RbI [P63/mmc, no. 194] / B3PW91 / calculated electronic band gap: 5.19 eV [measured: RbI (rocksalt, Fm-3m): band gap 6.1 eV]
Ir2Pt [I4/mmm] / WC / calculated electronic band gap: 0.00 eV
Ca2AuBi [Fm-3m] / HSE (remark: doubtful: the gap is so narrow that the bands may be crossed or inverted) / calculated electronic band gap: 0.07 eV
AlTa [P213, no. 198] / HSE / calculated electronic band gap: 0.00 eV [measured: AlTa (phase not stated): band gap 0 eV (metallic, no gap)]
AgCr2BiBr8 [I422] / HSE (remark: not the ground state) / calculated electronic band gap: 2.79 eV
AlMo6Si [Pm-3, no. 200] / TM / calculated electronic band gap: 0.00 eV
ordered Sc0.5Ga0.5N [R-3m, no. 166], uniaxial [11-20] strain of +2.4%, laterally clamped / r²SCAN / calculated electronic band gap: 1.80 eV
BeZn2S3 [Imm2] / DSH / calculated electronic band gap: 4.69 eV
Li2Ga [Cmcm], +1% uniaxial strain along [010] / HSE / calculated electronic band gap: 0.00 eV
Hf3SrBaS8 [Cm, no. 8] / r²SCAN+D3(BJ) / calculated electronic band gap: 2.02 eV
ZnCaRb2F6 [Fm-3m, no. 225] / r²SCAN+D4 / calculated electronic band gap: 6.39 eV
In3TlBr4 [Cmmm, no. 65] / rev-vdW-DF2 / calculated electronic band gap: 1.21 eV
SnCuLa [P63mc, no. 186], same cell size and shape as LaAuSn / TASK / calculated electronic band gap: 0.00 eV
L12 Ni3Cr / HSE / calculated electronic band gap: 0.00 eV
Zn2SrCs2Se2S2 [C2/m, no. 12] / HSE12 / calculated electronic band gap: 3.57 eV
ScTaO4 [P21/c] / HSE / calculated electronic band gap: 4.14 eV